PBE+D3 run on osmium digermanide [#12] finished: formation energy = -0.13 eV/atom
r2SCAN0 run on calcium magnesium silicide [#62] finished: formation energy = -0.51 eV/atom
rev-vdW-DF2 run on LuPd3 [Pm-3m] finished: formation energy = -0.90 eV/atom
HSE06, corrected for spin-orbit coupling run on CsCl-type caesium iodide finished: formation energy = -1.66 eV/atom; vs expt.: formation enthalpy -337 kJ/mol (298 K)
r2SCAN+rVV10 run on cubic perovskite TlMnCl3 [Pm-3m] finished: formation energy = -1.52 eV/atom
revPBE run on Tl₂CeP₂S₇ [#14] (remark: it relaxed far from the starting structure) finished: formation energy = -0.74 eV/atom
AM05 run on thallium lead triiodide [#63] finished: formation energy = -0.60 eV/atom
MACE-MPA-0 (a learned potential that was trained on PBE), at its own relaxed structure and not DFT's run on Cr₃B₄ [#71] finished: formation energy = -0.47 eV/atom; vs expt.: formation enthalpy -281.2 kJ/mol (orthorhombic, 298 K)
vdW-DF-cx run on η-TiNi₃ [#194] finished: formation energy = -0.52 eV/atom; vs expt.: formation enthalpy -140.16 kJ/mol (298 K)
vdW-DF2 run on ScCo₂ [#227] finished: formation energy = -0.40 eV/atom; vs expt.: formation enthalpy -97.49 kJ/mol (powder, direct synthesis calorimetry)
HSE run on Ti₂InC [#194] finished: formation energy = -0.79 eV/atom
LDA run on C40 NbSi2 [P6222] finished: formation energy = -0.64 eV/atom; vs expt.: formation enthalpy -32.1 kcal/mol (298 K)
r2SCAN+D4 run on Sc5Si3 [P63/mcm] finished: formation energy = -0.83 eV/atom; vs expt.: formation enthalpy -719.1 kJ/mol (solute-solvent drop calorimetry at 1473 K)
LDA run on Fe₃Al₂Si₃O₁₂ [#230] finished: formation energy = -2.48 eV/atom; vs expt.: formation enthalpy -5267 kJ/mol (almandine, 298 K)
r2SCAN+D4 run on Bi₂I₄O₁₃ [#19] finished: formation energy = -0.66 eV/atom
PBE+D3 run on Ba₂Cu₃O₄Cl₂ [#139] finished: formation energy = -1.55 eV/atom